DFT results

Within DFT (r2SCAN), LaCu2BiO2S2 (Cmm2) is found to have an optical transition energy (median) of 5.492 eV. Within PET-OMat-S (machine-learned potential), Ag2CdSiTe4 (I-4, No. 82) is found to have a volume per atom of 32.5 A^3/atom. Within DFT (r2SCAN), KCdCO3H (P-6m2, No. 187) is found to have a crystallographic density Dx of 3.772 g/cm^3, a mean NN distance of 1.661 angstrom, a unit-cell parameter a of 5.293 angstrom, a c lattice constant of 3.857 angstrom and a mean distance d_avg of the 2 nearest atoms from the H site of 1.929 angstrom. cesium rubidium magnesium iodide (CsRbMgI4) (Cmcm, No. 63) was studied in vdW-DF2, where its conduction-band effective mass equals 0.41 m₀. the Fe-Co-Pd compound Fe10CoPd (C2/m, No. 12) (uniaxial [010] strain of +1%) was studied in hybrid DFT (HSE06), where its total magnetic moment per atom equals 2.60 μB/atom. Within DFT (PBEsol), barium erbium palladium oxide (BaEr2PdO5) (Immm, No. 71) is found to have a crystallographic density Dx of 8.655 g/cm^3, a mean NN distance of 2.216 angstrom, a unit-cell parameter a of 3.915 angstrom, a length of lattice vector b of 5.692 angstrom, a c lattice constant of 11.33 angstrom and a mean distance d_avg of the 2 nearest atoms from the Pd site of 1.958 angstrom. Within DFT-LDA, Ti4TaC5 (I4/m) (at 10 GPa) is found to have a density of states within about 0.2 eV of the Fermi energy of 0.220 states/eV per atom. the Sc-Co-Cu compound Sc4CoCu3 (P4/mmm, No. 123) was studied in WC (remark: doubtful), where its largest on-site spin moment equals 0.556 μB. the Ti-Ir-Cu compound TiIrCu4 (F-43m, No. 216) (biaxially strained by -1.2% in the (001) plane) was studied in PET-OMat-S (machine-learned potential), where its elastic strain energy equals 3.520 meV per atom and its average of the two in-plane principal stresses (tension taken as positive) equals -3.755 GPa. LaAlHfO5 (C2/c) was studied in DD-r²SCANH, where its calculated Eg (direct) equals 6.186 eV and its optical transition energy (median) equals 11.81 eV. the Ta-Pt-Pd compound Ta4Pt5Pd (P4/mmm, No. 123) (keeping the V4Pt5Pd lattice) was studied in r²SCAN+SOC, where its density of states within about 0.2 eV of the Fermi energy equals 0.501 states/eV per atom. Within r²SCAN+rVV10, C2GeSi (R3m, No. 160) (pressurized to 8 GPa) is found to have a unit-cell parameter a of 2.850 angstrom, a c lattice constant of 38.05 angstrom, a crystallographic density Dx of 4.642 g/cm^3, a mean NN distance of 1.826 angstrom, a shortest center-to-vertex distance in the C coordination polyhedron of 1.531 angstrom and a maximum distance from C to its first-shell neighbors of 1.830 angstrom. Experiment gives PrVO3 (Pm-3m) a volume of 11.77 Å³/atom (diffraction). praseodymium vanadium oxide (PrVO3) (Pm-3m, No. 221) was studied in DFT (PBEsol), where its volume per atom equals 11.0 A^3/atom. Within DFT-LDA, Br2Pb2S (R-3m, No. 166) is found to have a volume per atom of 28.9 A^3/atom. the Ru-Ni-Ag-Cu compound RuNi2AgCu4 (R-3m, No. 166) was studied in BEEF-vdW, where its density of states within about 0.2 eV of the Fermi energy equals 0.841 states/eV per atom, its spin polarisation in the vicinity of the Fermi level equals -38.83 % and its largest on-site spin moment equals 1.055 μB. AgGaS2 (P3m1) was studied in DFT-LDA, where its directional harmonic mean hole mass ⟨1/mh*⟩⁻¹ equals 0.513 m₀. Within MACE-MPA-0 (machine-learned potential), hafnium tantalum vanadium carbide (HfTa2VC3) (R3m, No. 160) (biaxially strained by -2% in the (0001) plane) is found to have an elastic strain energy of 16.86 meV per atom and an average of the two in-plane principal stresses (tension taken as positive) of -11.50 GPa. copper tungsten selenide (CuWSe4) (P2/c, No. 13) was studied in DFT (r2SCAN) (remark: doubtful: the result may have an error that comes from the set-up or the analysis), where its average Se-site bond length (first coordination sphere) equals 2.496 angstrom. Within hybrid DFT (HSE06), Li2MgS3SeZr (Pm, No. 6) is found to have a calculated Eg (direct) of 1.435 eV and a directional harmonic mean hole mass ⟨1/mh*⟩⁻¹ of 0.660 m₀. Within SevenNet-0 (machine-learned potential), TaW2Ga (Ama2) is found to have a bulk modulus B of 275 GPa. As2CoO6 (P-31m, No. 162) was studied in SevenNet-l3i5 (machine-learned potential), where its volume per atom equals 10.3 A^3/atom. Measurements on unstrained C5H8F4N2O (C2/c) find a volume of 9.04 Å³/atom (93 K, diffraction). C5H8F4N2O (C2/c, No. 15) (biaxially strained by -0.75% in the (001) plane) was studied in r²SCAN+D3(BJ), where its volume per atom equals 8.6 A^3/atom. An atomically thin sheet of S4Se2Sn3 (+3% in-plane biaxial strain) was studied in PBEsol+D3, where its directional harmonic mean hole mass ⟨1/mh*⟩⁻¹ equals 0.441 m₀. Within LDA (VWN), the Mn-Cu-In compound Mn2CuIn (F-43m, No. 216) is found to have a density of states within about 0.2 eV of the Fermi energy of 0.617 states/eV per atom, a mean carrier speed at the Fermi energy of 2.565 10⁵ m/s, a spin polarisation in the vicinity of the Fermi level of -23.13 % and a largest on-site spin moment of 3.056 μB.